Calculated properties

At the GFN1-xTB (tight binding) level, trigonal InGa5As6 in P3m1, #156 shows an atomic volume of 24.2 Å^3/atom.
According to PBEsol, CuPt-ordered GaInAs2 has an atomic volume of 25.5 Å^3/atom.
At the PBEsol level, trigonal SrPbHf2Si6O18 in P312, #149 shows an atomic volume of 13.6 Å^3/atom.
According to PBE, CoCu2Au3In6 in P2/m has an atomic volume of 21.1 Å^3/atom.
At the PBEsol level, monoclinic GaAl2 in C2/m, #12 shows an atomic volume of 16.7 Å^3/atom.
According to PET-OMAD-S (machine-learned potential), rhombohedral LuScSbBi in R3m, #160 has an atomic volume of 26.9 Å^3/atom.
At the PBEsol level, monoclinic Hf2ZrN2 in P2/m, #10 shows an atomic volume of 13.8 Å^3/atom.
According to LDA, monoclinic HfZrO4 in Pc, #7 has an atomic volume of 10.9 Å^3/atom.
According to SevenNet-0+D3(BJ) (machine-learned potential), monoclinic ZnSnO3 in C2/m, #12 has an atomic volume of 12.9 Å^3/atom.
According to PBE, rhombohedral YCoO3 in R-3c, #167 has an atomic volume of 10.4 Å^3/atom.
At the PBE+D3(BJ) level, monoclinic W2NbS4Se2 in Cm, #8 shows an atomic volume of 18.5 Å^3/atom.
According to PBE+D3(BJ), CdI2-type MgBr2 in P-3m1, #164 has an atomic volume of 26.3 Å^3/atom.
At the PBEsol level, orthorhombic PtNiGeSi in Pmn2_1, #31 shows an atomic volume of 14.1 Å^3/atom.
According to MACE-MPA-0+D3(BJ) (machine-learned potential), HfSnO4 in I41/a has an atomic volume of 11.4 Å^3/atom.
At the r2SCAN level, cubic BaSrTi2O6 in Fm-3m, #225 shows an atomic volume of 12.4 Å^3/atom.
According to PET-OMat-S (machine-learned potential), monoclinic TaNbP2 in Cm, #8 has an atomic volume of 16.0 Å^3/atom.
At the MACE-MPA-0 (machine-learned potential) level, monoclinic RbH2PO4 in P2_1/m, #11 shows an atomic volume of 14.2 Å^3/atom. In experiments on it, the volume is 13.58 Å³/atom (diffraction).
At the GFN1-xTB (tight binding) level, InGa2Al2P5 in Cm shows an atomic volume of 22.5 Å^3/atom.
According to PET-OMAD-S (machine-learned potential), tetragonal SnPbSe2 in P4/mmm, #123 has an atomic volume of 27.4 Å^3/atom.
At the MACE-MPA-0 (machine-learned potential) level, cubic B4P3N in Pm-3m, #221 shows an atomic volume of 9.6 Å^3/atom.
According to PBEsol, cubic Sr2ZrSnO6 in Fm-3m, #225 has an atomic volume of 13.7 Å^3/atom.
At the optB88-vdW level, NaCl-type TlBr shows an atomic volume of 38.1 Å^3/atom. As measured, TlBr (Pm-3m) has a volume of 31.52 Å³/atom (diffraction).
According to SevenNet-0 (machine-learned potential), chalcopyrite AgInS2 has an atomic volume of 25.4 Å^3/atom. When it is measured, the volume is 24.16 Å³/atom (diffraction).
According to PET-OMAD-S (machine-learned potential), hexagonal Al4As2S3 in P-6m2, #187 has an atomic volume of 19.5 Å^3/atom.